Calculated properties

## PtNi6 [C2/m], spin-unpolarized
GGA-PBEsol results
remark: doubtful
DOS near E_F (about ±0.4 eV): 2.016 states/eV per atom

## TlTi5S8 [C2/m], (001) in-plane biaxial strain of +2.4%
GGA-PBEsol results
DOS near E_F (about ±0.4 eV): 0.620 states/eV per atom
strain-induced change in total energy: 7.817 meV per atom
average of the two in-plane principal stresses (tension taken as positive): 2.828 GPa

## Hf2CN [C2/m], ordered, space group R-3m
PW91 results
DOS near E_F (about ±0.4 eV): 0.232 states/eV per atom

## TaNbC2 [C2/m], C2/m order
GGA-PBE results
DOS near E_F (about ±0.4 eV): 0.342 states/eV per atom
energy relative to the ordered Cm structure: 0.600 meV per atom

## NiMn [P4/mmm]
LAK results
remark: doubtful: the run may have ended in a false, metastable or unconverged electronic or spin state
DOS near E_F (about ±0.4 eV): 0.592 states/eV per atom
largest local magnetic moment (spin contribution): 3.559 μB

## ZrNb5CN5 [P4mm], +1.6% uniaxial strain along [001]
GGA-PBEsol results
DOS near E_F (about ±0.4 eV): 0.442 states/eV per atom
uniaxial stress (tension positive): 4.783 GPa

## RuCo3NiSi10 [Cm], -1% uniaxial strain along [010]
GGA-PBEsol results
DOS near E_F (about ±0.4 eV): 0.349 states/eV per atom
strain-induced change in total energy: 0.633 meV per atom
uniaxial stress (tension positive): -1.565 GPa

## AlBAs2 [P-6m2]
PBE+D3(BJ) results
DOS near E_F (about ±0.4 eV): 0.350 states/eV per atom

## La4As3 [I-43d]
GGA-PBEsol results
DOS near E_F (about ±0.4 eV): 0.821 states/eV per atom

## WMo2N3 [C2/m], [100], [010] shear strain component = +3.6%
DFT-LDA results
DOS near E_F (about ±0.4 eV): 0.469 states/eV per atom

## Ge2Au2Te5 [P-3m1], P-3m1 ordered phase, 14% dissimilar pairs
vdW-DF2 results
DOS near E_F (about ±0.4 eV): 0.477 states/eV per atom

## HfNbTi2O8 [Pmmm], (100) in-plane biaxial strain of +1%
GGA-PBE results
remark: doubtful
DOS near E_F (about ±0.4 eV): 0.319 states/eV per atom
spin polarization near the Fermi level: 19.14 %

## InAl2GaN3Sb [P1]
vdW-DF-cx results
DOS near E_F (about ±0.4 eV): 0.143 states/eV per atom

## ordered Hf0.25Ti0.75Si [P2_1/m], -2.25% [100] uniaxial strain
r²SCAN results
DOS near E_F (about ±0.4 eV): 0.349 states/eV per atom
strain-induced change in total energy: 7.223 meV per atom
uniaxial stress (tension positive): -6.673 GPa

## ordered Mg0.5Zn0.5 [P6_3/mmc], (0001) in-plane biaxial strain of +2%
r²SCAN results
DOS near E_F (about ±0.4 eV): 0.278 states/eV per atom

## Cu3NiSb3As5 [Pm]
r²SCAN results
DOS near E_F (about ±0.4 eV): 0.423 states/eV per atom

## WGe2SiO8 [Cmm2]
DFT-LDA results
DOS near E_F (about ±0.4 eV): 0.217 states/eV per atom

## Co3Pd [Imm2], spin-unpolarized
GGA-PBEsol results
DOS near E_F (about ±0.4 eV): 2.558 states/eV per atom
relative energy (reference: run with ferromagnetic initial moments): 308.9 meV per Co atom

## VMoSeTe3 [P-3m1], same cell size and shape as WMoSeTe3
rev-vdW-DF2 results
DOS near E_F (about ±0.4 eV): 0.365 states/eV per atom
spin polarization near the Fermi level: -17.98 %
largest local magnetic moment (spin contribution): 0.791 μB

## MnFe2Pt2Co7 [Pmm2], +4.5% shear strain between [100] and [010]
r²SCAN results
DOS near E_F (about ±0.4 eV): 0.762 states/eV per atom
spin polarization near the Fermi level: -59.03 %
largest local magnetic moment (spin contribution): 3.721 μB

## MnP-type FeAs [Pnma]
DFT-LDA results
DOS near E_F (about ±0.4 eV): 0.829 states/eV per atom
largest local magnetic moment (spin contribution): 0.849 μB
experimental value: ordered moment 0.5 μB (orthorhombic MnP-type, powder, for Fe, 12 K, neutron diffraction)

## Nb3WO8 [C2/m], (001) in-plane biaxial strain of -1.5%
r2SCAN+D3(BJ)-ATM results
DOS near E_F (about ±0.4 eV): 0.408 states/eV per atom

## Mn6SSe4Te [P3m1], on the lattice of Zn6SSe4Te
AM05 results
DOS near E_F (about ±0.4 eV): 0.670 states/eV per atom
spin polarization near the Fermi level: -26.15 %
largest local magnetic moment (spin contribution): 3.889 μB

## delta-MoN [P6_3mc], (0001) in-plane biaxial strain of +2.4%
r²SCAN results
DOS near E_F (about ±0.4 eV): 0.368 states/eV per atom